First-principles data

With PBEsol+SOC, we obtain for KNiRhCl6 in P-31m, trigonal a largest local spin magnetic moment μ_spin of 1.262 μB and a magnitude of the largest atomic orbital magnetic moment of 0.118 μB.
With WC, we obtain for MgNiO2 in Pmmm, orthorhombic a largest local spin magnetic moment μ_spin of 1.317 μB.
Calculations on NiO in I4/mmm, tetragonal (spin spiral, turn angle 120°) with HSE yield a largest local spin magnetic moment μ_spin of 1.674 μB. As measured, NiO (rock salt, Fm-3m) has an ordered moment of 1.8 μB (for Ni, approximate).
Calculations on VSe in P6_3/mmc, hexagonal (+1.2% biaxial strain parallel to (10-10)) with HSE (remark: not the ground state) yield a largest local spin magnetic moment μ_spin of 2.737 μB.
Calculations on Rb2MoWCl12 in R-3m (+1.5% biaxial strain in the (0001) plane) with HSE yield a largest local spin magnetic moment μ_spin of 0.895 μB.
Calculations on NiB2O4 in C2/c, monoclinic (AFM ↑↓↑↓) with SOGGA yield a largest local spin magnetic moment μ_spin of 1.584 μB and a relative energy E_rel (ferromagnetic start = 0) of -0.337 meV per Ni atom.
Calculations on MoSnS2Te2 in P-3m1, trigonal (same cell size and shape as ZrSnS2Te2) with HSE yield a largest local spin magnetic moment μ_spin of 2.204 μB.
With HSE, we obtain for Rb3RhO4 in I4/mmm, tetragonal (uniaxially strained by -2% along [100]) a largest local spin magnetic moment μ_spin of 0.919 μB.
Calculations on EuTi4Fe8 in I4/mmm with PBE+U yield a largest local spin magnetic moment μ_spin of 6.760 μB.
Calculations on BaFeSbO6 in P312, trigonal (AFM stacking of FM (10-10) layers) with HSE yield a largest local spin magnetic moment μ_spin of 2.861 μB.
Calculations on Cs2RbFeF6 in I4/m, tetragonal (FM ordering) with LDA+U yield a largest local spin magnetic moment μ_spin of 4.281 μB.
With HSE, we obtain for Ca3V2O7 in I4/mmm, tetragonal a largest local spin magnetic moment μ_spin of 1.038 μB.
With HSE12, we obtain for K2BaMnV2O8 in P-3m1 (-2% biaxial strain in the (11-20) plane) a largest local spin magnetic moment μ_spin of 4.559 μB.
With HSE, we obtain for LuMn4Cu3O12 in Im-3 (remark: doubtful) a largest local spin magnetic moment μ_spin of 3.241 μB.
With LAK, we obtain for Cs2KCrBrCl5 in I4mm, tetragonal a largest local spin magnetic moment μ_spin of 2.939 μB.
Calculations on PuO2 in I4_1/amd, tetragonal with HSE yield a largest local spin magnetic moment μ_spin of 4.105 μB.
With mTASK, we obtain for MnB2GeO6 in R-3 (spins ferromagnetic) a largest local spin magnetic moment μ_spin of 4.720 μB.
Calculations on CrNbN2 in Cm with HSE yield a largest local spin magnetic moment μ_spin of 2.699 μB.
Calculations on C8H12Cl4N4O2V2 in P-1, triclinic (2 GPa) with r²SCAN+D3(BJ) yield a largest local spin magnetic moment μ_spin of 0.730 μB.
Calculations on CrBi3Se6S2 in C2/m, monoclinic (same cell size and shape as CrSb3Se6S2) with HSE yield a largest local spin magnetic moment μ_spin of 2.973 μB.
Calculations on Li3UO4 in P2/c, monoclinic with HSE yield a largest local spin magnetic moment μ_spin of 0.844 μB.
With ωB97X, we obtain for BaPbMnO4 in I4mm, tetragonal a largest local spin magnetic moment μ_spin of 2.859 μB.
Calculations on Cd2CrAl3O8 in R-3m with HSE yield a largest local spin magnetic moment μ_spin of 2.910 μB.
Calculations on PVO4 in Cmcm, orthorhombic with MS1 yield a largest local spin magnetic moment μ_spin of 1.847 μB. In the lab, it shows an ordered moment of 0.8 μB (for V, at 2 K, by neutron diffraction, on a powder).
Calculations on CrB2 in Cmmm, orthorhombic (AFM ↑↓↑↓) with PBEsol+SOC yield a largest local spin magnetic moment μ_spin of 1.152 μB, a magnitude of the largest atomic orbital magnetic moment of 0.021 μB and a ΔE relative to the FM-initialised state of -26.11 meV per Cr atom. Measurements on CrB2 (hexagonal C32 (AlB2-type), P6/mmm) find an ordered moment of 0.5 μB (single crystal, for Cr, neutron scattering).
With r²SCAN, we obtain for K2PbMnV2O8 in P-3m1 a largest local spin magnetic moment μ_spin of 4.458 μB.
With mTASK, we obtain for CdCr2GeO6 in R3, rhombohedral a largest local spin magnetic moment μ_spin of 3.142 μB.
With TM, we obtain for Cr4AgHgSe8 in F-43m, cubic (↑↑↓↓ spin order) a largest local spin magnetic moment μ_spin of 2.841 μB and a ΔE relative to the FM-initialised state of 64.82 meV per Cr atom.
Calculations on C4H12Cl2CoN20 in P4nc, tetragonal (8 GPa) with vdW-DF yield a largest local spin magnetic moment μ_spin of 0.857 μB.
With PBEsol+SOC, we obtain for Sr2CrTaO6 in P4/mbm (remark: not the ground state) a largest local spin magnetic moment μ_spin of 2.608 μB and a magnitude of the largest atomic orbital magnetic moment of 0.033 μB.
Calculations on MnGa2Se4 in I-4 with HSE yield a largest local spin magnetic moment μ_spin of 4.494 μB and a median photon energy of the optical transitions of 6.355 eV. Experiment gives it an ordered moment of 4.8 μB (for Mn, neutron powder diffraction at 4.2 and 3 K).
Calculations on FeAs3O7 in C222_1, orthorhombic with r²SCAN (remark: not the ground state; doubtful: it relaxed to a cell whose proportions differ from the given one's by over 8%) yield a largest local spin magnetic moment μ_spin of 4.070 μB.